Simulation summary

crystal; space group; functional; calculated bandgap [eV]; experimental value
Ca2PdI2; P-3m1; r2SCAN+rVV10; 1.09; -
Cs2P4Se11; C2; HSE06; 2.40; -
Rb2ZrBr4Cl2; I4/mmm; evGW0; 5.59; -
BaBeSi2O6; P2_1/c; r2SCAN; 5.84; -
LuSbSe3; Pnma; r2SCAN+rVV10; 1.13; -
NaHF2; P6_3/mmc; HSE06; 7.96; -
Cs2Pt2B; I4/mmm; r2SCAN; 0.00; -
hexagonal Na3Sb; P63/mmc; r2SCAN+rVV10; 0.98; band gap = 1.1 eV (hexagonal, n-type photocathode)
K2Ag2GeS4; Fddd; PBE; 1.67; -
Na7Bi3O10; C2; r2SCAN; 1.41; -
NaNO3; Cc; r2SCAN; 3.85; -
stannite Cu2HgSiTe4; -; HSEsol; 0.87; -
NaBa2InO2(O2)2; C2; HSE06; 3.56; -
Cs2AuAlF6; I4/mmm; HSE06; 4.74; -
2H-WTe2; P63/mmc; HSE06; 1.27; WTe2 (1T' monolayer, Pmn21): band gap = 0.06 eV (monolayer, film, ARPES)
K3VO4; Cmc21; HSE06; 5.54; -